Computed values

Mo4S7Te in R3m by DFT-r2SCAN -> lowest optical phonon at the zone centre (negative if imaginary) 45.91 cm⁻¹
PtIr2Ti3 in P4/mmm, under biaxial strain of -2.4% in the (001) plane by DFT-PBEsol -> density of states within about 0.2 eV of the Fermi level 1.001 states/eV per atom, energy relative to the unstrained cell 20.62 meV/atom, mean in-plane stress, positive in tension -9.004 GPa
In4NP2As in R3m, at 6 GPa by DFT-HSE06 -> density of states within about 0.2 eV of the Fermi level 0.042 states/eV per atom
PbAlO3 in P-31m by vdW-DF-cx -> calculated smallest direct gap 0.214 eV
Au2AgPd6Lu3 in C2/m by DFT-r2SCAN -> calculated band gap 0.0 eV
ordered BeCd0.5Zn0.5Se2 in P3m1 by DFT-r2SCAN -> calculated band gap 1.8 eV
ordered GeSe0.5Te0.5 in R3m, uniaxially strained by +3% along [1-100], zero transverse strain by DFT (LDA) (remark: without LO-TO splitting) -> highest zone-center phonon frequency 206 cm⁻¹
gallium(III) telluride in Cc by OFR2 -> volume 31 Å³ per atom
Bi2Mn2Ba in I4/mmm, under 2 GPa pressure by DFT-PBEsol -> density of states within about 0.2 eV of the Fermi level 0.161 states/eV per atom, largest spin moment on one atom 3.729 μB [experiment: Bi2Mn2Ba (ThCr2Si2-type, I4/mmm) at ambient pressure: ordered moment = 3.83 μB (single crystal, for Mn, 4 K, single-crystal neutron diffraction)]
BaAu2SiTe3Se in P1 by evGW0@r²SCAN -> calculated band gap 1.7 eV
PtMn3 in Pm-3m, under biaxial strain of +1% in the (110) plane by PBEsol+SOC (remark: doubtful) -> calculated band gap 0.0 eV [experiment: unstrained PtMn3 (cubic L1_2, Pm-3m): band gap = 0 eV (metallic, no gap)]
TiNiAl in P63/mmc by HISS -> density of states within about 0.2 eV of the Fermi level 0.414 states/eV per atom